DFT results

cubic Cs3Sb, at 1 GPa by GGA-PBEsol => mh* (harmonic average over directions) 0.583 m_0
SnSi5Ge6 (Pmm2) by GFN1-xTB (tight binding) => GH 36.04 GPa, Hill-averaged Young's modulus 93.22 GPa, isotropic Poisson ratio (VRH) 0.293, Vickers hardness HV from an empirical formula 5.442 GPa, vL (polycrystal) 5.520 km/s
Se (P3_121) by PBE+D3(BJ) => bulk modulus B0 28 GPa [experimental value: bulk modulus 9.1 GPa (hexagonal, 298 K)]
FeSi-type RuSi (P2_13) by SCAN => calculated bandgap 0.3 eV [experimental value: band gap 0.31 eV (activated resistivity)]